Simulation summary

C14 ScOs2, Sc-site Ti (Ti(Sc)), 1/12 substitution
functional: DFT (PBEsol)
ΔE_sub: 0.66 eV

(010) Na3Ag2F5 surface (Immm), thickness t = 9.7 Å
functional: HSE06@PBE
computed lowest direct band-gap energy E_dir: 3.408 eV

Si2CGe (Pmn21), (100) surface, 8.5 Å film
functional: DFT (PBEsol)
IP: 4.83 eV

ordered Ge0.8Si0.2 (I-4m2)
functional: DFT (LDA)
computed largest spacing between adjacent energy levels near the Fermi level: 0.365 eV
computed HOMO-LUMO gap: 0.365 eV
observed: Ge0.8Si0.2 (diamond, random alloy, Fd-3m): band gap = 0.85 eV (300 K)

(001) CrB surface (Cmcm), thickness t = 21.7 Å
functional: DFT (PBEsol)
surface energy σ: 4.33 J m⁻²

Al5PAs4 (R3m), (11-20) surface, 4.0 Å film
functional: DFT (PBEsol)
electron affinity (EA): 3.81 eV

InAuNiSn (P3m1), (11-20) surface, 4.1 Å film
functional: DFT (PBEsol)
mean nearest-neighbour distance: 2.541 angstrom
film thickness measured between the outermost atomic centers: 2.970 angstrom
separation of the closest pair of atoms: 2.527 angstrom

rhombohedral WS2, isolated sheet, 1 ML
functional: HSE06@PBE
computed lowest direct band-gap energy E_dir: 2.424 eV
observed: bulk WS2 (3R, R3m): smallest direct gap = 2.06 eV (77 K, A exciton transition energy, exciton binding not added)

Na2Te (Fm-3m), (110) surface, 12.9 Å film
functional: PET-OMat-S (machine-learned potential)
surface energy σ: 0.26 J m⁻²

(110) thortveitite-type Mg2P2O7 surface, thickness t = 15.0 Å
functional: DFT (PBEsol)
IP: 7.36 eV

(110) HfPdAl surface (F-43m), thickness t = 6.5 Å
functional: SevenNet-l3i5 (machine-learned potential)
surface energy σ: 1.39 J m⁻²

VMoC (Cm), vanadium-site Nb (Nb(V)), +1% equibiaxial strain parallel to (11-20), Nb doping level 25%
functional: DFT (r2SCAN)
density of states within about 0.4 eV of the Fermi energy: 0.475 states/eV per atom

Pb2Si3C5 (C2)
functional: HSE06@PBE
computed band gap E_g: 2.47 eV

TiVSi4 (P2/c), (001) surface, 8.1 Å film
functional: DFT (PBE)
density of states within about 0.2 eV of the Fermi energy: 0.646 states/eV per atom

In2SbBi, (11-20) slab, approximately 7 Å thick, {110} in cubic notation
functional: DFT (PBE)
a-axis lattice constant: 8.261 angstrom
unit-cell parameter b: 8.262 angstrom
mean nearest-neighbour distance: 2.896 angstrom
height difference Δz between the highest and lowest atoms: 5.408 angstrom

tetragonal HfO2, neutral O vacancy (V(O)), 24-atom supercell at +1% equibiaxial strain parallel to (001), Hf-rich growth conditions
functional: MACE-MPA-0 (machine-learned potential)
defect formation energy: 0.26 eV

CsTiICl2 (P4/mmm)
functional: RPBE
remark: doubtful: it includes the strain energy of another functional's geometry
heat of formation: -1.26 eV/atom

Cu3Au-type Pt3In, In-site Ga (Ga(In)), 1/8 substitution
functional: DFT (PBEsol)
ΔE_sub: -0.19 eV

ordered Ge0.7Si0.3 (P1), neutral Ge vacancy (V(Ge)) (site 2 of 7), supercell size: 30 atoms
functional: DFT (PBE)
remark: doubtful
total magnetization of the cell: 0.117 μB
largest on-site spin moment: 0.006 μB

SnSi2Ge3 (I-4m2), (100) surface, 4.1 Å film, hydrogen-capped
functional: DFT (PBE)
electron affinity (EA): 3.22 eV

TiTaSiGe (Pmn2_1)
functional: PET-OMat-S (machine-learned potential)
cell volume per atom: 16.2 A^3/atom

In2Ga4P3As3 (P3m1), In-site Mg (Mg(In)) (next to 4 As), 1/6 substitution
functional: DFT (PBE)
remark: doubtful
total magnetization of the cell: 0.224 μB
largest on-site spin moment: 0.020 μB

(001) Ta2V surface (Fmmm), thickness t = 19.9 Å
functional: DFT (PBEsol)
surface energy σ: 2.50 J m⁻²

Hf2CN (R-3m), (11-20) surface, 4.8 Å film
functional: DFT (r2SCAN)
mean nearest-neighbour distance: 2.208 angstrom
film thickness measured between the outermost atomic centers: 3.230 angstrom
separation of the closest pair of atoms: 2.164 angstrom